First-principles data

## GeSi4 (R-3m)
GFN1-xTB (tight binding) results
cell volume per atom: 22.4 Å³ per atom

## orthorhombic FeZn3O4 (#31)
PBE+U results
cell volume per atom: 12.6 Å³ per atom

## orthorhombic In4BP4As (#44)
MACE-MPA-0 (machine-learned potential) results
cell volume per atom: 23.8 Å³ per atom

## tetragonal NbSi4C5 (#119), under uniaxial strain of +0.5% in the [001] direction
SevenNet-0 (machine-learned potential) results
cell volume per atom: 11.2 Å³ per atom

## TaNbO4 (Cmmm)
AM05 results
cell volume per atom: 11.7 Å³ per atom

## C15 ZrMo2 (#227)
DFT (PBEsol) results
cell volume per atom: 17.8 Å³ per atom
observed: volume 17.92 Å³/atom (diffraction)

## tetragonal HfZr2GeO8 (#82)
MACE-MPA-0 (machine-learned potential) results
cell volume per atom: 11.3 Å³ per atom

## rock-salt NaCl (Fm-3m)
DFT (PBEsol) results
cell volume per atom: 22.0 Å³ per atom
observed: volume 22.19 Å³/atom (diffraction)

## hexagonal sodium antimonide (#194)
WC results
cell volume per atom: 29.3 Å³ per atom
observed: volume 29.48 Å³/atom (diffraction)

## Nb3VO8 (P2/m), -4.5% biaxial strain in the (001) plane
SevenNet-0 (machine-learned potential) results
cell volume per atom: 11.8 Å³ per atom

## orthorhombic In2Ga2P3Sb (#38), +1% (010) biaxial strain
DFT (PBEsol) results
cell volume per atom: 25.1 Å³ per atom

## SnGe6C (P3m1)
DFT (LDA) results
cell volume per atom: 20.9 Å³ per atom

## monoclinic Li3V3S5Se (#8), +0.75% (001) biaxial strain
PET-OMAD-S (machine-learned potential) results
cell volume per atom: 14.7 Å³ per atom

## TaZrCN (R3m)
DFT (PBEsol) results
cell volume per atom: 11.5 Å³ per atom

## orthorhombic BaSnZr2O6 (#25), +1% (001) biaxial strain
DFT (PBEsol) results
cell volume per atom: 14.7 Å³ per atom

## cubic titanium (#229)
PET-MAD-S 1.6 (machine-learned potential) results
cell volume per atom: 17.3 Å³ per atom
observed: volume 17.68 Å³/atom (298 K, diffraction)